Simulation summary

At the DFT-PBE level, Hf substituting for Zr in Ba2ZrSnO6 in P4/mmm (1 in 4) shows a lattice constant a of 4.219 Å, a lattice constant c of 8.369 Å, a mean distance from the doped site to its 6 nearest neighbours of 2.097 Å and a change in volume per atom of -0.327 %.
According to DFT (LDA), TaNbN2 in C2 (remark: doubtful) has an electron effective mass of 0.46 m_e.
According to SevenNet-l3i5 (machine-learned potential), GaIn4PAs4 in R3m has a lowest optical phonon at the zone centre (negative if imaginary) of 33.23 cm⁻¹.
According to DFT-PBEsol, Al2Ga3As5(11-20) in R3m (6.0 Å film) has an ionization potential of 5.15 eV.
According to DFT-PBE, the (110) surface plane of nickel monosulfide (NiS) in Fm-3m (9.9 Å film) has a calculated band gap of 0.00 eV. As measured, bulk NiS (hexagonal NiAs-type, low-temperature phase, P63/mmc) has a band gap of 0.15 eV (single crystal, optical reflectivity).
At the PET-OMat-S+D3(BJ) (machine-learned potential) level, a neutral C-on-Si antisite defect (C_Si) (site 3 of 3) in moissanite-6H (silicon carbide) (48-atom cell, C-rich) shows a formation energy of 3.18 eV.
According to DFT (LDA), a sheet of ZnMgCl4 in C2/m (1 layer) has an electron affinity of 3.14 eV.
According to DFT-PBE, potassium fluorotitanate (K2TiF6) in P-3m1 has a lattice constant a of 5.825 Å and a lattice constant c of 4.765 Å. In experiments on K2TiF6 (P-3m1), a = 5.715, c = 4.656 Å (trigonal).
At the DFT-PBE level, Nb2W5TaC6 in Pm shows a density of states within about 0.4 eV of the Fermi level of 0.393 states/eV per atom and an energy of mixing from Ta3NbC3 and W3NbC3 in the R3m structure of 5.594 meV/atom.
At the HSE06@PBE level, AlGa2As3(100) in Imm2 (6.1 Å film) shows a calculated band gap of 0.95 eV.
According to DFT-PBEsol, fcc metallic lead (remark: doubtful) has a density of states within about 0.4 eV of the Fermi level of 0.488 states/eV per atom.
According to SevenNet-0 (machine-learned potential), CrNbLa2Ge6 in P-3m1 has a shear modulus (Hill average) of 34.31 GPa, a Young's modulus (Hill average) of 91.53 GPa, a highest zone-centre vibration of the computed cell of 285.0 cm⁻¹, an energy of mixing from LaCrGe3 and LaNbGe3 in the P63/mmc structure of -7.072 meV/atom, a Poisson's ratio (Hill average) of 0.334 and a longitudinal speed of sound in a polycrystal of 4.409 km/s.